DFT-LDA predicts that GeH (germanium monohydride) [R-3m, No. 166] (remark: doubtful: it relaxed to a cell whose proportions differ from the given one's by over 8%) has a volume of 14 Å³ per atom.
r2SCAN meta-GGA gives NaMnSb [P4/nmm] (-1.5% uniaxial strain along [100]) a volume of 26 Å³ per atom.
DFT (PBEsol) gives Sc2HfC2 [Immm] a volume of 15 Å³ per atom.
DFT-LDA gives MgGa2Se3Te [P1, No. 1] (under uniaxial strain of +1.5% in the [010] direction) a volume of 26 Å³ per atom.
DFT-LDA gives half-Heusler VNiSb (at 2.5 GPa) a volume of 16 Å³ per atom.
DFT-LDA gives CoAlSi [P21/m, No. 11] (at 6 GPa) a volume of 13 Å³ per atom.
DFT (PBEsol) gives zinc-blende gallium antimonide [F-43m, No. 216] (at 3 GPa) a volume of 27 Å³ per atom.
rVV10 predicts that SeTe2 [P1, No. 1] ((001) in-plane biaxial strain of -0.5%) has a volume of 32 Å³ per atom.
rSCAN gives NbV2Mo [F-43m, No. 216] a volume of 15 Å³ per atom.
DFT (PBEsol) predicts that HfSn2PtS8 [C2/m, No. 12] ((100) in-plane biaxial strain of +1.5%) has a volume of 23 Å³ per atom.
DFT-LDA gives MgAg2SnTe4 [I-4, No. 82] a volume of 32 Å³ per atom.
DFT-LDA predicts that Ba3SSe2 [P-3m1, No. 164] has a volume of 33 Å³ per atom.
PET-OMAD-S (machine-learned potential) predicts that PbMg2H6 [P4/mmm] has a volume of 12 Å³ per atom.
rev-vdW-DF2 predicts that B2AsN [P-4m2, No. 115] ((001) in-plane biaxial strain of +1.5%) has a volume of 10 Å³ per atom.
MS-PBEl gives AlAsO4 (aluminum arsenate) [I-4, No. 82] a volume of 17 Å³ per atom. Experiment gives AlAsO4 (P3121) a volume of 13.63 Å³/atom (293 K, diffraction).
HSE06 hybrid DFT predicts that NaInRuH6 [P312] has a volume of 11 Å³ per atom.